Calculated properties

compound; space group; system; method; remark; result; observed
zinc-blende gallium nitride; F-43m; -; PET-OMAD-S (machine-learned potential); without LO-TO splitting; highest optical phonon frequency at Γ 530 cm-1; highest zone-centre phonon = 552 cm⁻¹
Sr2TiSnO6; P4/m; -; PBE; -; electron effective mass 0.45 m_e; -
Li3Mn5Ag4O12 (lithium manganese silver oxide); C2/m; -; r2SCAN; -; largest local magnetic moment (spin contribution) 3.720 μ_B; -
hcp iron; P6_3/mmc; -; PW91; doubtful; volume 10.3 Å3/atom; Fe (Im-3m): volume = 11.77 Å³/atom (300 K, diffraction)
GeSn3S5Se3; Pm; +1.6% biaxial strain in the (001) plane; PBE0@PBE; -; computed minimum vertical band gap 1.819 eV; -
Zr6AlSiC4; P-6m2; with the lattice vectors of Ti6AlSiC4; PBEsol; -; density of states N(E) averaged over approximately EF ± 0.4 eV 0.340 states/eV per atom; -
Ba3ZrTi2O9 (barium zirconium titanium oxide); P4mm; -; PBEsol; -; volume 13.3 Å3/atom; -
Rb6ClBr5; C2/m; +1% equibiaxial strain in (100); HSE06@PBE; -; computed minimum vertical band gap 5.223 eV; -